Computed values

r2SCAN gives CmTaO4 in P2/c a pressure derivative of the band gap of -31.8 meV/GPa, a calculated dE_g/d ln V of 4.87 eV, a calculated volume deformation potential of the minimum direct band gap of 5.10 eV, a volume dependence of the magnetic moment, ∂ln m/∂ln V of 0.05 and a bulk modulus of elasticity of 153 GPa. r2SCAN predicts that CaMoO$_{6}$Se in P-1 has a pressure derivative of the band gap of -4.7 meV/GPa, a calculated dE_g/d ln V of 0.31 eV, a calculated volume deformation potential of the minimum direct band gap of 0.53 eV and a bulk modulus of elasticity of 65.8 GPa. r2SCAN+rVV10 predicts that Sb$_{2}$Se$_{3}$ (antimony(III) selenide) in P2$_{1}$/m has a pressure derivative of the band gap of -14.4 meV/GPa, a calculated dE_g/d ln V of 0.35 eV, a calculated volume deformation potential of the minimum direct band gap of -1.63 eV and a bulk modulus of elasticity of 23.9 GPa. As measured, Sb2Se3 (Pnma) has a pressure slope of the gap of -140 meV/GPa and a bulk modulus of 30 GPa (powder, pressure-volume equation of state). r2SCAN predicts that ZrSr$_{3}$Si$_{2}$O$_{9}$ in P2$_{1}$/c has a pressure derivative of the band gap of 35.6 meV/GPa, a calculated dE_g/d ln V of -3.69 eV, a calculated volume deformation potential of the minimum direct band gap of -4.06 eV and a bulk modulus of elasticity of 104 GPa. r2SCAN+rVV10 gives BaTe$_{2}$F$_{10}$ in C2/c a pressure derivative of the band gap of -63.9 meV/GPa, a calculated dE_g/d ln V of 2.17 eV, a calculated volume deformation potential of the minimum direct band gap of 2.00 eV and a bulk modulus of elasticity of 34.0 GPa. r2SCAN+rVV10 predicts that Ba$_{2}$Zn$_{2}$As$_{3}$ (barium zinc arsenide) in C2/m has a pressure derivative of the band gap of -8.9 meV/GPa, a calculated dE_g/d ln V of 0.45 eV, a calculated volume deformation potential of the minimum direct band gap of 0.10 eV and a bulk modulus of elasticity of 50.8 GPa. r2SCAN+rVV10 predicts that C$_{18}$H$_{20}$CoN$_{4}$O$_{6}$ in P-1 has a pressure derivative of the band gap of -32.0 meV/GPa, a calculated dE_g/d ln V of 0.68 eV, a calculated volume deformation potential of the minimum direct band gap of 0.95 eV, a volume dependence of the magnetic moment, ∂ln m/∂ln V of 0.00 and a bulk modulus of elasticity of 21.4 GPa. r2SCAN predicts that BaCaMgF6 in P-31c has a pressure derivative of the band gap of 66.3 meV/GPa, a calculated dE_g/d ln V of -3.73 eV, a calculated volume deformation potential of the minimum direct band gap of -3.73 eV and a bulk modulus of elasticity of 56.2 GPa. r2SCAN gives BiP$_{3}$O$_{9}$ (bismuth metaphosphate) in C222$_{1}$ a pressure derivative of the band gap of 97.5 meV/GPa, a calculated dE_g/d ln V of -6.65 eV, a calculated volume deformation potential of the minimum direct band gap of -7.59 eV and a bulk modulus of elasticity of 68.2 GPa. r2SCAN+rVV10 gives NaBC6H3F5 in P21 a pressure derivative of the band gap of -30.8 meV/GPa, a calculated dE_g/d ln V of 0.49 eV, a calculated volume deformation potential of the minimum direct band gap of -0.11 eV and a bulk modulus of elasticity of 15.9 GPa. r2SCAN predicts that Nd2CuGe2O8 in Cm (remark: 4f levels left out; 4f moments left out) has a pressure derivative of the band gap of -7.5 meV/GPa, a calculated dE_g/d ln V of 0.69 eV, a calculated volume deformation potential of the minimum direct band gap of 1.78 eV, a volume dependence of the magnetic moment, ∂ln m/∂ln V of 0.23 and a bulk modulus of elasticity of 92.1 GPa. r2SCAN+rVV10 predicts that C$_{10}$H$_{24}$Mn$_{2}$O$_{14}$ in P-1 has a pressure derivative of the band gap of -186 meV/GPa, a calculated dE_g/d ln V of 3.70 eV, a calculated volume deformation potential of the minimum direct band gap of 3.71 eV, a volume dependence of the magnetic moment, ∂ln m/∂ln V of 0.01 and a bulk modulus of elasticity of 19.9 GPa.